MgPt (space group P-6m2)
functional: PBEsol
V/N: 15.8 A^3/atom

hcp Zn (space group P63/mmc), +2.4% uniaxial strain along [11-20]
functional: rev-vdW-DF2
V/N: 15.0 A^3/atom
measured: unstrained Zn (P63/mmc): volume = 15.21 Å³/atom (diffraction)

AgCuSn3 (space group P3m1)
functional: r2SCAN
V/N: 22.9 A^3/atom

AlIn3N4 (space group P-43m)
functional: vdW-DF
V/N: 15.2 A^3/atom

cubic lithium iodide
functional: PBE+D3
V/N: 26.5 A^3/atom
measured: volume = 27.00 Å³/atom (diffraction)

Na2LiCo3O6 (space group C2/m)
functional: PBEsol
V/N: 8.9 A^3/atom

SiGe (space group Imm2)
functional: WC
V/N: 22.7 A^3/atom

antifluorite lithium selenide
functional: PBEsol
V/N: 17.5 A^3/atom
measured: volume = 18.05 Å³/atom (diffraction)

ordered Mg0.5Zn0.5O (space group P3m1), +2% (0001) biaxial strain
functional: PBEsol
V/N: 12.0 A^3/atom

MgMoN2 (space group P63/mmc), at 12 GPa
functional: PBEsol
V/N: 9.2 A^3/atom
measured: MgMoN2 (P63/mmc) at ambient pressure: volume = 9.68 Å³/atom (298 K, diffraction)

In2AlP3 (space group I-4m2)
functional: GFN1-xTB (tight binding)
V/N: 24.6 A^3/atom

rock salt rubidium hydride
functional: revPBE+D3(BJ)
V/N: 27.2 A^3/atom
measured: volume = 27.50 Å³/atom (diffraction)

rock salt tin arsenide, [001] axis strained uniaxially by -1%
functional: SevenNet-0 (machine-learned potential)
V/N: 24.5 A^3/atom

PtRhCu2 (space group I-4m2)
functional: PBEsol
V/N: 13.0 A^3/atom

zircon-type yttrium arsenate (space group I41/amd)
functional: PBEsol
V/N: 13.1 A^3/atom
measured: volume = 12.40 Å³/atom (diffraction)

NbTaMo (space group I4mm)
functional: SevenNet-l3i5 (machine-learned potential)
V/N: 17.5 A^3/atom